First-principles data

r2SCAN gives V2Ni9Zn in P4/mmm a modulus of rigidity of 110 GPa, a Young's modulus E of 283 GPa, a Poisson's ratio (μ) of 0.29, a theoretical density of 8.85 g/cc, a K of 224 GPa and a universal anisotropy factor A_U of 0.68.
r2SCAN gives SrMgSn in P-62m a modulus of rigidity of 32.0 GPa, a Young's modulus E of 75.6 GPa, a Poisson's ratio (μ) of 0.18, a theoretical density of 4.30 g/cc, a K of 39.3 GPa and a universal anisotropy factor A_U of 0.07.
r2SCAN gives BaLa2Pd9 in R-3m a modulus of rigidity of 30.7 GPa, a Young's modulus E of 84.5 GPa, a Poisson's ratio (μ) of 0.38, a theoretical density of 9.70 g/cc, a K of 114 GPa and a universal anisotropy factor A_U of 1.5.
r2SCAN gives TiNiIrAl in F-43m a modulus of rigidity of 88.3 GPa, a Young's modulus E of 233 GPa, a Poisson's ratio (μ) of 0.32, a theoretical density of 10 g/cc, a K of 211 GPa and a universal anisotropy factor A_U of 1.3.
r²SCAN+U gives Fe4O3F5 in Cmcm a modulus of rigidity of 58.5 GPa, a Young's modulus E of 155 GPa, a Poisson's ratio (μ) of 0.32, a theoretical density of 4.50 g/cc, a K of 145 GPa and a universal anisotropy factor A_U of 1.6.
r²SCAN+rVV10 predicts that C6H16CoN10O8 in P-1 has a modulus of rigidity of 14.6 GPa, a Young's modulus E of 37.2 GPa, a Poisson's ratio (μ) of 0.27, a theoretical density of 2.03 g/cc, a K of 22.2 GPa and a universal anisotropy factor A_U of 1.8.
r²SCAN+rVV10 gives beta-zirconium chloronitride a modulus of rigidity of 26.6 GPa, a Young's modulus E of 68.7 GPa, a Poisson's ratio (μ) of 0.29, a theoretical density of 4.50 g/cc, a K of 39.8 GPa and a universal anisotropy factor A_U of 4.5.
r2SCAN gives Sc3Ir4In in R-3m a modulus of rigidity of 93.6 GPa, a Young's modulus E of 241 GPa, a Poisson's ratio (μ) of 0.29, a theoretical density of 12.8 g/cc, a K of 187 GPa and a universal anisotropy factor A_U of 0.07.
r2SCAN predicts that V12Co3Ni in Pmmm has a modulus of rigidity of 115 GPa, a Young's modulus E of 295 GPa, a Poisson's ratio (μ) of 0.28, a theoretical density of 7.13 g/cc, a K of 225 GPa and a universal anisotropy factor A_U of 0.28.
r2SCAN gives La12MgAl3 in P4/mmm a modulus of rigidity of 20.0 GPa, a Young's modulus E of 50.6 GPa, a Poisson's ratio (μ) of 0.26, a theoretical density of 5.80 g/cc, a K of 35.7 GPa and a universal anisotropy factor A_U of 0.23.
r2SCAN gives FePdGa2 in P4/mmm a modulus of rigidity of 61.5 GPa, a Young's modulus E of 161 GPa, a Poisson's ratio (μ) of 0.31, a theoretical density of 9.33 g/cc, a K of 139 GPa and a universal anisotropy factor A_U of 0.39.
r2SCAN predicts that BaZrN2 in P4/nmm has a modulus of rigidity of 42.6 GPa, a Young's modulus E of 113 GPa, a Poisson's ratio (μ) of 0.33, a theoretical density of 5.83 g/cc, a K of 106 GPa and a universal anisotropy factor A_U of 1.5.
r2SCAN predicts that VMo2B2 in P4/mbm has a modulus of rigidity of 208 GPa, a Young's modulus E of 508 GPa, a Poisson's ratio (μ) of 0.22, a theoretical density of 8.14 g/cc, a K of 306 GPa and a universal anisotropy factor A_U of 0.03.
r2SCAN gives SrFe3Ge2 in P6_3/mmc a modulus of rigidity of 49.6 GPa, a Young's modulus E of 124 GPa, a Poisson's ratio (μ) of 0.24, a theoretical density of 6.26 g/cc, a K of 79.3 GPa and a universal anisotropy factor A_U of 0.15.
r²SCAN+rVV10 predicts that spinel Y2ZnSe4 has a modulus of rigidity of 25.6 GPa, a Young's modulus E of 67.7 GPa, a Poisson's ratio (μ) of 0.32, a theoretical density of 5.00 g/cc, a K of 63.4 GPa and a universal anisotropy factor A_U of 0.22.
r2SCAN gives VCrRuAl in F-43m a modulus of rigidity of 114 GPa, a Young's modulus E of 285 GPa, a Poisson's ratio (μ) of 0.24, a theoretical density of 7.13 g/cc, a K of 185 GPa and a universal anisotropy factor A_U of 0.20.
r2SCAN gives CaMgAuAl in Cmc2_1 a modulus of rigidity of 30.6 GPa, a Young's modulus E of 77.9 GPa, a Poisson's ratio (μ) of 0.27, a theoretical density of 5.48 g/cc, a K of 56.4 GPa and a universal anisotropy factor A_U of 0.67.
r2SCAN predicts that YTiMnGe2 in I-4m2 has a modulus of rigidity of 53.9 GPa, a Young's modulus E of 135 GPa, a Poisson's ratio (μ) of 0.25, a theoretical density of 6.04 g/cc, a K of 88.5 GPa and a universal anisotropy factor A_U of 0.28.
r2SCAN predicts that potarite (PdHg) has a modulus of rigidity of 36.6 GPa, a Young's modulus E of 100 GPa, a Poisson's ratio (μ) of 0.37, a theoretical density of 14.6 g/cc, a K of 130 GPa and a universal anisotropy factor A_U of 0.61. Measurements on it find a density of 15.09 g/cm³ (potarite, tetragonal, from X-ray cell).
r2SCAN predicts that spinel AgIn5S8 has a modulus of rigidity of 22.3 GPa, a Young's modulus E of 60.6 GPa, a Poisson's ratio (μ) of 0.36, a theoretical density of 4.84 g/cc, a K of 72.6 GPa and a universal anisotropy factor A_U of 1.8. Measurements on AgIn5S8 (spinel, Fd-3m) find a density of 4.85 g/cm³ (experimental, not X-ray).
r2SCAN gives BaPd2Ga in Pmmn a modulus of rigidity of 19.1 GPa, a Young's modulus E of 51.5 GPa, a Poisson's ratio (μ) of 0.35, a theoretical density of 7.37 g/cc, a K of 55.4 GPa and a universal anisotropy factor A_U of 1.3.
r2SCAN predicts that Cr3C2 in R-3c has a modulus of rigidity of 119 GPa, a Young's modulus E of 296 GPa, a Poisson's ratio (μ) of 0.25, a theoretical density of 6.11 g/cc, a K of 195 GPa and a universal anisotropy factor A_U of 0.09. Experiment gives Cr3C2 (Pnma) a shear modulus of 182 GPa (polycrystal, ultrasonic interferometry), a Young's modulus of 400 GPa and a bulk modulus of 292 GPa (powder, synchrotron XRD in a diamond anvil cell to 44.5 GPa). Experiment gives Cr3C2 (orthorhombic, Pnma) a Poisson's ratio of 0.22 and a density of 6.68 g/cm³ (X-ray density).
r2SCAN gives Ba2AgTaO6 in Fm-3m a modulus of rigidity of 72.0 GPa, a Young's modulus E of 184 GPa, a Poisson's ratio (μ) of 0.28, a theoretical density of 7.70 g/cc, a K of 138 GPa and a universal anisotropy factor A_U of 0.00.
r2SCAN gives SrLa3Ag4 in P4/mmm a modulus of rigidity of 18.9 GPa, a Young's modulus E of 50.2 GPa, a Poisson's ratio (μ) of 0.33, a theoretical density of 6.92 g/cc, a K of 48.7 GPa and a universal anisotropy factor A_U of 0.13.